Calculated properties

With DFT-PBE, we obtain for PbB₂GeO₆ (space group R3̄) a theoretical widest gap near the Fermi level of 3.580 eV and a theoretical gap between filled and empty levels of 3.580 eV.
Calculations on P_O (next to 3 Mg and 1 Zn) in ordered Mg₀.₅Zn₀.₅O (space group P3m1) (substitution level 1/18) with DFT-r2SCAN yield a theoretical widest gap near the Fermi level of 1.072 eV and a theoretical gap between filled and empty levels of 0.000 eV. Experimentally, Mg0.5Zn0.5O (alloy, P63mc) has a band gap of 4.5 eV (film).
With DFT-r2SCAN, we obtain for C_N in 3C-aluminium nitride (substitution level 1/27) a theoretical widest gap near the Fermi level of 2.985 eV and a theoretical gap between filled and empty levels of 0.000 eV. Measurements on undoped AlN (zinc blende, F-43m) find a band gap of 5.34 eV (indirect).
With PBE0, we obtain for K2PtC2 (space group P-3m1) a theoretical widest gap near the Fermi level of 2.423 eV and a theoretical gap between filled and empty levels of 2.423 eV.
Calculations on TiRb₄Se₄ (space group P4̄3m) with DFT-HSE06 yield a theoretical widest gap near the Fermi level of 3.232 eV and a theoretical gap between filled and empty levels of 3.232 eV.
Calculations on neutral V_C (site 1 of 3) in 6H-carborundum (space group P6₃mc) (48-atom host supercell) with DFT-PBE yield a theoretical widest gap near the Fermi level of 0.822 eV and a theoretical gap between filled and empty levels of 0.332 eV. As measured, undoped SiC (6H, P63mc) has a band gap of 3.0 eV (300 K).
With DFT-PBEsol, we obtain for ordered AlP₀.₅As₀.₅ (space group P4̄m2) a theoretical widest gap near the Fermi level of 1.109 eV and a theoretical gap between filled and empty levels of 1.109 eV.
Calculations on ordered Sn₀.₅Ge₀.₂₅Si₀.₂₅O₂ (space group Pm) with vdW-DF-cx yield a theoretical widest gap near the Fermi level of 1.001 eV and a theoretical gap between filled and empty levels of 1.001 eV.